Simulation summary

Compound  Space group  Case  experiment  Theory  Volume [Å³/atom]
Al3 Rh4 Ti1  P4/mmm  -  -  N12  13.5
Ga1 Mo1 Nb1 Sc1  P4mm  biaxially strained by +1% in the (110) plane  -  PBEsol  17.3
Al1 Ga3 N3 Sb1  Cm  biaxially strained by -1.2% in the (001) plane  -  r2SCAN+D4  14.2
antimony trioxide  P2$_{1}$/c  biaxially strained by -1.2% in the (010) plane  unstrained Sb2O3 (Fd-3m): volume 17.17 Å³/atom (diffraction)  LDA  15.1
BaO  F-43m  -  -  SevenNet-0 (machine-learned potential)  28.0
Al2 N1 P1  P3m1  biaxially strained by -1% in the (0001) plane  -  BLYP  15.8
Ge1 La1 N1 Ru1  P4/nmm  -  -  PBEsol  17.0
GaAl2NP2  P3m1  +0.5% biaxial strain in the (0001) plane  -  PBEsol  17.0
MgAl4As4Se  R3m  -  -  PBEsol+D3(BJ)  23.1
ordered Mg$_{0.5}$Hg$_{0.5}$SnAs$_{2}$  I$\bar{4}$  -  -  r²SCAN  28.0
F8 Mg1 Y2  C2/m  uniaxially strained by +3% along [010]  -  LDA  12.6
Au1 Lu1 Pd2  C2/m  -  -  HSE12s  17.4